Calculated properties

At the r2SCAN+rVV10 level, monoclinic Rh5CsTe8 (C2/m, No. 12) shows a Cs 5p PDOS per atom integrated over occupied states of 6.0, an occupied Cs 5p band center relative to the Fermi level of -9.70 eV, a Rh 4d PDOS per atom integrated over occupied states of 8.3, an occupied Rh 4d band center relative to the Fermi level of -2.85 eV, a Te 5s PDOS per atom integrated over occupied states of 1.8 and an occupied Te 5s band center relative to the Fermi level of -11.89 eV.
According to r2SCAN meta-GGA, tetragonal Ir5CrSc2B2 (P4/mbm, No. 127) has a 3d-projected local density of states at the Fermi level per eV per scandium atom of 0.059, a 3d-projected local density of states at the Fermi level per eV per chromium atom of 0.31, a 5d-projected local density of states at the Fermi level per eV per iridium atom of 0.22 and a 2p-projected local density of states at the Fermi level per eV per boron atom of 0.056.
According to r2SCAN meta-GGA, monoclinic Lu2Te4O11 (C2/c, No. 15) has a hole effective mass at 3° from the c axis of 1.2 m_0 and an effective hole mass at right angles to that direction of 6.4 m_0.
According to r2SCAN+rVV10, trigonal RhCdRbBr6 (P312, No. 149) has an EFG tensor eigenvalue Vzz for Rb of -3.15 ×10²¹ V/m², a rubidium electric field gradient (EFG) asymmetry parameter of 0.00, an absolute value of the nuclear quadrupole coupling constant of rubidium of 10.2 MHz, a highest zero-field quadrupole resonance frequency of the Rb nuclei of 5.09 MHz, an EFG tensor eigenvalue Vzz for Cd of 2.56 ×10²¹ V/m² and a cadmium electric field gradient (EFG) asymmetry parameter of 0.00.
At the r2SCAN+U+rVV10 level, LiMn3Br8 (R-3m) (remark: elastically unstable) shows a ρ_calc of 4.35 g/cm3.
At the r2SCAN meta-GGA level, orthorhombic In (Fmmm, No. 69) shows an unscreened Drude plasma energy of 9.94 eV, a minimum unscreened ħω_p over polarizations of 9.74 eV, an energy of the lowest-lying plasmon of 11.09 eV, a plasmonic quality factor −ε1/ε2 at 633 nm of 1.8, a fraction of incident sunlight absorbed by an opaque specimen of 11 % and a visible light transmittance of a 10 nm film of 15 %. Experiment gives In (I4/mmm) a plasma energy of 10.9 eV (unrestricted Drude plus two-Lorentz fit).
At the r2SCAN meta-GGA level, orthorhombic Cu4TiHf2Si4 (Immm, No. 71) shows a DOS at EF with SOC of 0.44 per eV per atom and a cohesive energy with SOC of 5.12 eV/atom.
According to r2SCAN meta-GGA, tetragonal Fe2Ag2Sr3O5Se2 (I4/mmm, No. 139) has an average volume of silver atoms by Bader partitioning of 18.3 Å3, an average volume of strontium atoms by Bader partitioning of 16.7 Å3, an average volume of iron atoms by Bader partitioning of 8.5 Å3, an average volume of oxygen atoms by Bader partitioning of 13.3 Å3 and an average volume of selenium atoms by Bader partitioning of 27.7 Å3.
According to r2SCAN meta-GGA, LaAu5In (I-4m2) has an electronic density of states at the Fermi level N(EF) of 0.44 per eV per atom.
At the r2SCAN meta-GGA level, D019 Mn3Ge shows a real part of the dielectric function at 633 nm of 2.0 and an imaginary dielectric function ε2(633 nm) of 19.
At the r2SCAN meta-GGA level, tetragonal PtNi (P4/nmm, No. 129) shows a Ni 3d PDOS per atom integrated over occupied states of 8.8, an occupied Ni 3d band center relative to the Fermi level of -2.04 eV, a Pt 5d PDOS per atom integrated over occupied states of 9.0 and an occupied Pt 5d band center relative to the Fermi level of -3.44 eV.
According to r2SCAN meta-GGA, monoclinic Zn13Cu (C2/m, No. 12) has an average volume of copper atoms by Bader partitioning of 12.7 Å3 and an average volume of zinc atoms by Bader partitioning of 14.2 Å3.
At the r2SCAN shifted to the HSE06 gap + SOC level, tetragonal AgLi3At4 (I-42m, No. 121) shows a refractive index in the long-wavelength limit of 2.06, an electronic part of the relative permittivity (εel) of 4.23, a real part of the complex refractive index at 589 nm of 2.19, a Δn (long-wavelength limit) of 0.004, an optical birefringence at 589 nm of 0.007 and an E_onset (direct absorption, α = 1/μm) of 2.52 eV.
At the r2SCAN meta-GGA level, orthorhombic Ir3NiSi2 (Pmc21, No. 26) shows an electronic density of states at the Fermi level N(EF) of 0.53 per eV per atom.
At the r2SCAN meta-GGA level, tetragonal Ga4NbMg2 (I4/mmm, No. 139) shows an average interband contribution to Im(ε) in the 800–2500 nm range of 27.
At the r2SCAN meta-GGA level, orthorhombic Zn6La5Ba (Cmmm, No. 65) shows a La–Zn nearest-neighbor distance of 3.18 Å and a Ba–Zn nearest-neighbor distance of 3.37 Å.
At the r2SCAN+rVV10 level, monoclinic AuSe2O5 (C2/c, No. 15) shows a B/G of 1.78, a P-wave velocity VP of 2.85 km/s, a sound velocity vT (shear mode) of 1.61 km/s, a mean sound speed of 1.79 km/s, a Debye temperature θD of 217 K and a lower limit of lattice thermal conductivity of 0.56 W/m-K.
At the r2SCAN + SOC level, monoclinic ZnCa2P2 (P21/c, No. 14) shows a valence-band spin splitting Δv of 0.00 meV, a valence-band spin-splitting strength αv of 0.00 eV Å, a spin splitting of the conduction band of 0.00 meV and a conduction-band spin-splitting coefficient α of 0.00 eV Å.
At the r2SCAN meta-GGA level, tetragonal In5Ba2Ge3 (P-4m2, No. 115) shows a volume-normalised absorption cross-section of a small spherical particle in water over 400–700 nm of 13 μm²/μm³ and a volume-normalised absorption cross-section of a small spherical particle in water over 700–1350 nm of 3.3 μm²/μm³.
According to r2SCAN+rVV10, orthorhombic PuNiBaSe3 (Cmcm, No. 63) has a Ba 5p PDOS per atom integrated over occupied states of 6.0, an occupied Ba 5p band center relative to the Fermi level of -13.61 eV, a Ni 3d PDOS per atom integrated over occupied states of 8.8, an occupied Ni 3d band center relative to the Fermi level of -1.59 eV, a Pu 6d PDOS per atom integrated over occupied states of 2.4 and a Pu 5f PDOS per atom integrated over occupied states of 5.3.
According to r2SCAN meta-GGA, hexagonal Mn12Sr2As7 (P-6, No. 174) has a formation energy of -0.5 eV/atom.
According to HSE06 hybrid DFT, Bi3SbSe3 (P21/m) has a computed direct band gap of 0.76 eV and a computed Eg^SOC of 0.00 eV.
According to r2SCAN meta-GGA, monoclinic SnNiP (P21/c, No. 14) has a L* value of 81, a redness (a*) of 1, a CIE b* of 1 and a C* of 1.
According to r2SCAN + SOC, trigonal Ga2CoSe4 (P-3m1, No. 164) has a mL(Co) with spins along the c direction of 0.041 Bohr magnetons and a m_orb(Co) for M ∥ a of 0.046 Bohr magnetons.